Simulation summary

Q: What does HSE06@PBE give for GaAlO3 (gallium aluminum oxide) [P21]?
A: The calculated bandgap energy is 5.2 eV.
Experimentally, GaAlO3 (alloy, R-3c) has a band gap of 6.45 eV (film, XPS energy-loss onset).

Task: estimate the DFT (PBEsol) result for a 2D sheet of ZrSSe (+1% biaxial strain in its plane).
Answer: calculated bandgap energy 0.7 eV

Task: estimate the hybrid DFT (HSE06) result for TiS2 (titanium disulfide) [I-42d].
Answer: calculated bandgap energy 2.2 eV
As measured, TiS2 (P-3m1) has a band gap of 0.2 eV (approximate, degenerate semiconductor).

Task: estimate the DFT (r2SCAN) result for PdNiGe2 (palladium nickel germanide) [Pmn21] (+1% uniaxial strain along [001], other dimensions held).
Answer: calculated bandgap energy 0.0 eV

Task: estimate the GLLB-SC result for Cd4HgTe5 [P3m1].
Answer: calculated bandgap energy 0.6 eV
In experiments on Cd4HgTe5 (alloy, F-43m), the band gap is 1.05 eV (300 K, optical transmission).

Q: What does r2SCAN+D4 give for β-silicon nitride [P63/m]?
A: The calculated bandgap energy is 5.0 eV.
In experiments on Si3N4 (amorphous), the band gap is 5.0 eV (stoichiometric).

Task: estimate the HSE06@PBE result for AlB2N3 [Fmm2].
Answer: calculated bandgap energy 4.1 eV

Task: estimate the DFT (PBE) result for LiGaS2 (lithium thiogallate) [R3m].
Answer: calculated bandgap energy 1.3 eV
Experiment gives LiGaS2 (orthorhombic Pna21) a band gap of 4.15 eV (single crystal, optical absorption).

Q: What does HSE06@PBE give for Hg3Zn3S5Se [P3m1]?
A: The calculated bandgap energy is 1.4 eV.

Task: estimate the DFT (r2SCAN) result for double perovskite Ba2NaReO6.
Answer: calculated bandgap energy 2.4 eV

Q: What does DFT (LDA) give for ordered Sn0.75Ge0.25O2 [P2] (+1% uniaxial strain along [010])?
A: The calculated bandgap energy is 1.2 eV.

Task: estimate the hybrid DFT (HSE06) result for Li2TaNbO6 [C2].
Answer: calculated bandgap energy 5.3 eV

Q: What does DFT (PBE) give for a 2D sheet of SnPtSe4 (tin platinum selenide)?
A: The calculated bandgap energy is 0.9 eV.

Q: What does HSE06@PBE give for HfSSe [P3m1]?
A: The calculated bandgap energy is 0.9 eV.

Q: What does hybrid DFT (HSE06) give for LiCuIn2Te4 (lithium copper indium telluride) [I-4]?
A: The calculated bandgap energy is 1.5 eV.

Q: What does GW (G0W0 from PBE) give for Ga2TeSe [P3m1]?
A: The calculated bandgap energy is 1.0 eV.
When GaTe0.5Se0.5 (alloy, monoclinic, C2/m) is measured, the band gap is 1.8 eV (nanostructure, photoluminescence).